Simulation summary

* tetragonal ordered V₆Mo₀.₅W₀.₅Mn (space group I4/mmm): HSE06 cell volume per atom 13 A^3/atom
* monoclinic ordered Hf₀.₂₅Zr₀.₂₅Ti₀.₅S₂ (space group C2/m): HSE06+D3 cell volume per atom 21 A^3/atom
* Ag3CuAl3 (space group I4mm): r2SCAN+rVV10 cell volume per atom 15 A^3/atom
* monoclinic ordered Y₃Mg₀.₅Zn₁.₅Ga (space group Cm): HSE06 cell volume per atom 24 A^3/atom
* La2Y2AlGa3 (space group P-4m2): r2SCAN cell volume per atom 25 A^3/atom
* orthorhombic SrPdIn (space group Pnma): PBEsol cell volume per atom 24 A^3/atom
* orthorhombic MgZrPt₂ (space group Cmcm): HSE06 cell volume per atom 18 A^3/atom
* trigonal BaMnPtO₆ (space group P312): r2SCAN cell volume per atom 14 A^3/atom
* tetragonal ordered Ga₀.₅Al₀.₅Sb (space group I-42d): PBEsol cell volume per atom 29 A^3/atom
* tetragonal Cd₂OS (space group I-42d): PBEsol cell volume per atom 20 A^3/atom
* monoclinic CaZrP₂O₈ (space group C2/m): PBEsol cell volume per atom 13 A^3/atom
* tetragonal AgRa₂ReS₄O₂ (space group I4/mmm): PET-MAD-S 1.6 (machine-learned potential) cell volume per atom 23 A^3/atom
* orthorhombic VIr₂Al₈ (space group Immm): r2SCAN+SOC cell volume per atom 15 A^3/atom
* tetragonal Ti₃MoRu₂ (space group P4/mmm): PBEsol cell volume per atom 15 A^3/atom
* orthorhombic ScTi₂N₃ (space group Immm): PBEsol cell volume per atom 10 A^3/atom
* orthorhombic SrCaAuAl (space group Amm2): r2SCAN cell volume per atom 29 A^3/atom
* orthorhombic Hf₃NbCN₂ (space group Imm2): PET-MAD-S 1.6 (machine-learned potential) cell volume per atom 13 A^3/atom
* orthorhombic PtSi (space group Pnma): PBEsol cell volume per atom 15 A^3/atom; vs experiment: volume = 14.95 Å³/atom (diffraction)
* tetragonal Pt₃In (space group I4/mmm): r2SCAN+SOC cell volume per atom 16 A^3/atom; vs experiment: Pt3In (Pm-3m): volume = 15.86 Å³/atom (diffraction)
* MnFeAu4Pd3 (space group Cm): PBEsol cell volume per atom 15 A^3/atom
* monoclinic K₂BeO₂ (space group P2₁/c): PBEsol cell volume per atom 16 A^3/atom
* orthorhombic Ba₂ZnH₆ (space group Fmmm): PBEsol (remark: doubtful: it relaxed to a cell whose proportions differ from the given one's by over 8%) cell volume per atom 13 A^3/atom
* CsK2Au3C6 (space group C2/m): PBEsol (remark: doubtful: it relaxed to a cell whose proportions differ from the given one's by over 8%) cell volume per atom 25 A^3/atom
* SrAgBi (space group R-3m): SevenNet-0 (machine-learned potential) cell volume per atom 31 A^3/atom; vs experiment: SrAgBi (P63/mmc): volume = 29.10 Å³/atom (diffraction)
* Ni5PdAgBi (space group Amm2): r2SCAN+rVV10 cell volume per atom 13 A^3/atom
* InAu2SnBi (space group C2/m): MACE-MPA-0 (machine-learned potential) cell volume per atom 26 A^3/atom
* Al2O3 (space group C2/c): PET-MAD-S 1.6+D3(BJ) (machine-learned potential) cell volume per atom 11 A^3/atom; vs experiment: Al2O3 (R-3c): volume = 8.50 Å³/atom (diffraction)
* triclinic Fe₈Pt₆CoPd (space group P-1): EAM (force field) cell volume per atom 13 A^3/atom
* monoclinic W₂MoS₄Te₂ (space group Cm): rev-vdW-DF2 cell volume per atom 20 A^3/atom
* Mn4Fe8CoNi (space group C2): PBEsol (remark: doubtful: it relaxed to a cell whose proportions differ from the given one's by over 8%) cell volume per atom 10 A^3/atom
* orthorhombic WSnS₃Te (space group Imm2): r2SCAN cell volume per atom 27 A^3/atom
* monoclinic In₆GaSn₂ (space group C2/m): PBEsol cell volume per atom 25 A^3/atom